With DFT-r2SCAN, we obtain for Y2SiAlC (space group P4/mmm) a volume of 18.9 Å³ per atom. Calculations on orthorhombic copper germanium selenide (+1% biaxial strain in the (001) plane, other dimensions held) with DFT-PBEsol (remark: without LO-TO splitting) yield a top optical phonon of 255 cm⁻¹. With DFT (LDA), we obtain for V (space group Im-3m) (started as R-3m) a volume of 12.5 Å³ per atom. In experiments on it, the volume is 13.78 Å³/atom (diffraction). Calculations on MnCo2Sn (space group Fm-3m) (+3.38% shear strain between [110] and [001]) with DFT-r2SCAN yield a lowest optical phonon at the zone centre (negative if imaginary) of 200.4 cm⁻¹. Calculations on InPS (space group P2_1/m) with DFT-PBEsol yield an energy of formation of -0.29 eV per atom. Calculations on Y6BiO12 (space group R-3) (-0.8% uniaxial strain along [0001]) with HISS yield a calculated band gap of 0.00 eV. Calculations on CdHg2S3 (space group Cmc2_1) with DFT-r2SCAN yield a volume of 25.8 Å³ per atom. Calculations on Bi4As2Se3 (space group P-3m1) (-3% uniaxial strain along [1-100]) with r2SCAN+D3(BJ) (remark: without LO-TO splitting) yield a top optical phonon of 184 cm⁻¹. Calculations on Nb4VZn (space group Amm2) with DFT-PBEsol yield a volume of 16.1 Å³ per atom. Calculations on cristobalite-type PNO (space group I2_12_12_1) (+1.6% uniaxial strain along [100]) with DFT-PBEsol yield a static permittivity of 6.3. With r2SCAN+D3(BJ), we obtain for HfMo3S5Te3 (space group P3m1) a density of states within about 0.4 eV of the Fermi level of 0.205 states/eV per atom, a spin polarisation near the Fermi level of 26.30 % and a largest spin moment on one atom of 0.259 μB. Calculations on Hf3ZrTi2N6 (space group P4/mmm) with PET-OMat-S (machine-learned potential) yield an elastic constant C44 of 110.5 GPa, a Poisson's ratio (Hill average) of 0.267, a longitudinal speed of sound in a polycrystal of 6.632 km/s, a transverse speed of sound in a polycrystal of 3.739 km/s and an elastic Debye temperature of 554.0 K. Calculations on ZnSn2O5 (space group Cmcm) with DFT-HSE06 yield a lattice constant a of 3.926 Å, a lattice constant b of 10.32 Å, a lattice constant c of 10.30 Å, a density of 6.098 g/cm³ and a mean distance to the nearest neighbour of 2.002 Å. With DFT-r2SCAN, we obtain for AgSbSe3 (space group Cmcm) an energy of formation of -0.07 eV per atom. With DFT-r2SCAN, we obtain for hcp Au (space group P63/mmc) a transverse speed of sound in a polycrystal of 1.135 km/s and an elastic Debye temperature of 147.5 K. In the lab, Au (Fm-3m) shows a transverse speed of sound of 1.19 km/s (polycrystal). In the lab, Au (fcc, Fm-3m) shows a Debye temperature of 165 K (0 K, calorimetric). Calculations on Al7P2Sb5 (space group R3m) with DFT-r2SCAN (remark: without LO-TO splitting) yield a top optical phonon of 435 cm⁻¹. Calculations on RbNiAsF6 (space group P3) with DFT-HSE06 yield a density of 3.483 g/cm³, a mean distance to the nearest neighbour of 2.001 Å, a lattice constant a of 5.578 Å, a lattice constant c of 5.893 Å and a mean distance from the As site to its 6 nearest neighbours of 2.071 Å. Calculations on zinc sulfide (space group P6_3mc) (at 2.5 GPa) with SevenNet-0 (machine-learned potential) yield a volume of 19.6 Å³ per atom. As measured, ZnS (16-layer polytype, P63mc) at ambient pressure has a volume of 19.78 Å³/atom (diffraction). Calculations on Fr2CuAgTiSe4 (space group C222) (on the lattice of Fr2CuAgTiTe4) with DFT-HSE06 yield a calculated band gap of 2.11 eV. Calculations on Ru2CoAl3 (space group P4/mmm) with SevenNet-l3i5 (machine-learned potential) (remark: without LO-TO splitting) yield a top optical phonon of 341 cm⁻¹. With DD-RSH-CAM+SOC, we obtain for SrBi2O6 (space group P-31m) (+1.5% biaxial strain in the (10-10) plane) a calculated band gap of 4.20 eV. When unstrained SrBi2O6 (P-31m) is measured, the optical gap is 2.0 eV (diffuse reflectance). Calculations on ZnCd3O4 (space group P-43m) with DFT-r2SCAN yield an energy of mixing from ZnO and CdO in the F-43m structure of 13.28 meV/atom. Calculations on TaRhAu2 (space group P4/mmm) with LDA (VWN) yield a calculated band gap of 0.00 eV. Calculations on Cd3Hg3Se2Te4 (space group Cm) (+2.4% uniaxial strain along [010]) with DFT-PBEsol yield a calculated band gap of 0.00 eV. Calculations on BaCdOSe (space group P63mc) (+1.5% biaxial strain in the (0001) plane) with DFT-PBEsol yield an energy relative to the unstrained cell of 3.160 meV/atom and a mean in-plane stress, positive in tension of 1.411 GPa. With DFT-PBEsol, we obtain for In5GaAl2O12 (space group P1) (+3% biaxial strain in the (100) plane) a volume of 11.8 Å³ per atom. With PET-OMAD-S (machine-learned potential), we obtain for Sc4NiPt3Sb4 (space group P-43m) a transverse speed of sound in a polycrystal of 2.514 km/s and an elastic Debye temperature of 305.8 K. With DFT-HSE06, we obtain for Cu2MgSiO4 (space group C2/m) an elastic Debye temperature of 591.0 K. With MACE-MPA-0 (machine-learned potential), we obtain for Mg4Au4GaHg3 (space group P-43m) a longitudinal speed of sound in a polycrystal of 2.474 km/s, a transverse speed of sound in a polycrystal of 0.694 km/s and an elastic Debye temperature of 83.11 K. With DFT-PBEsol, we obtain for Sr3Ti2SnO9 (space group P-3m1) (-3.6% uniaxial strain along [11-20]) a lowest optical phonon at the zone centre (negative if imaginary) of -66.54 cm⁻¹, a mean electronic relative permittivity of 5.324 and a long-wavelength refractive index (mean over directions) of 2.307. With HSE06+D3, we obtain for Hf2Cl4I3Br (space group P1) a density of 4.450 g/cm³, a mean distance to the nearest neighbour of 2.528 Å, a lattice constant a of 6.231 Å, a lattice constant b of 6.614 Å, a lattice constant c of 8.830 Å and a mean distance from Br to its nearest neighbour of 2.453 Å. Calculations on RbNaTeBr6 (space group P312) with DFT-r2SCAN yield a calculated smallest direct gap of 2.921 eV.